Calculations on silver pyrovanadate (space group Pbca, no. 61) with PBE+D3 (remark: it relaxed far from the starting structure) yield a lattice constant a of 10.816 Å, a lattice constant b of 14.185 Å and a lattice constant c of 18.816 Å.

Calculations on AlB2-type niobium diboride (space group P6/mmm, no. 191) with revTPSS yield a lattice constant a of 3.098 Å and a lattice constant c of 3.297 Å. When NbB2 (P6/mmm) is measured, a = 3.089, c = 3.3 Å (ε, AlB2 type).

With OFR2, we obtain for CuP2 (space group P21/c) a lattice constant a of 5.755 Å, a lattice constant b of 4.788 Å, a lattice constant c of 7.477 Å and a cell angle β of 112.58 degrees. When it is measured, a = 5.8, b = 4.806, c = 7.526 Å (X-ray diffraction, on the paper's own axes).

With r2SCAN, we obtain for indium monoantimonide-I a lattice constant a of 6.555 Å. In experiments on it, a = 6.47 Å (zincblende).

With r2SCANh, we obtain for NaInTe2 (space group I4/mcm) a lattice constant a of 8.372 Å and a lattice constant c of 7.247 Å. Experimentally, it has a = 8.33, c = 7.27 Å.

With revPBE+D3, we obtain for Bi₃TeO₉B (space group P6₃, no. 173) a lattice constant a of 8.858 Å and a lattice constant c of 5.795 Å. In experiments on Bi3TeO9B (P63), a = 8.751, c = 5.898 Å (293 K, diffraction).

Calculations on Zn2Te3O8 (space group C2/c) with HSE06+D3 yield a lattice constant a of 12.550 Å, a lattice constant b of 5.139 Å, a lattice constant c of 11.658 Å and a cell angle β of 99.43 degrees. Measurements on Zn2Te3O8 (C2/c) find a = 12.681, b = 5.2, c = 11.786 Å (single crystal, single-crystal X-ray diffraction, on the paper's own axes).

With OFR2, we obtain for iron dibromide (space group P-3m1, no. 164) a lattice constant a of 3.706 Å and a lattice constant c of 6.297 Å. Experiment gives FeBr2 (P-3m1) a = 3.74, c = 6.17 Å (CdI2 type).

Calculations on rhombohedral BiI3 (space group R-3) with r2SCAN-L yield a lattice constant a of 7.688 Å and a lattice constant c of 21.625 Å. In experiments on BiI3 (R-3), a = 7.5, c = 20.68 Å (BiI3 type).

Calculations on Pb3Bi(PO4)3 (space group Cc) with vdW-DF-cx yield a lattice constant a of 10.380 Å, a lattice constant b of 14.643 Å, a lattice constant c of 8.981 Å and a cell angle β of 125.19 degrees.

With r2SCAN0, we obtain for BaEr2ZnO5 (space group Pnma) a lattice constant a of 12.168 Å, a lattice constant b of 5.637 Å and a lattice constant c of 6.973 Å. In the lab, it shows a = 7.045, b = 12.298, c = 5.694 Å (orthorhombic green phase (BaY2CuO5 type), (Pbnm setting, x-ray powder Rietveld refinement, on the paper's own axes).

Calculations on hcp Sc (space group P63/mmc) with PBEsol yield a lattice constant a of 3.277 Å and a lattice constant c of 5.082 Å. When it is measured, a = 3.31, c = 5.28 Å (hexagonal).

Calculations on ZnB₁₂O₂₄H₁₀ (space group P2₁/c, no. 14) with AM05 yield a lattice constant a of 11.576 Å, a lattice constant b of 8.633 Å, a lattice constant c of 8.706 Å and a cell angle β of 101.67 degrees.

With r2SCAN0, we obtain for dinickel phosphide (space group P-62m, no. 189) a lattice constant a of 5.774 Å and a lattice constant c of 3.340 Å. Experiment gives it a = 5.873 Å (Fe2P type, XRD).

With SCAN, we obtain for chalcopyrite CuInSe2 (space group I-42d) a lattice constant a of 5.791 Å and a lattice constant c of 11.639 Å. In the lab, it shows a = 5.79, c = 11.62 Å (chalcopyrite).

Calculations on portlandite calcium dihydroxide with revTPSS yield a lattice constant a of 3.604 Å and a lattice constant c of 4.903 Å. As measured, it has a = 3.584, c = 4.896 Å (CdI2 type).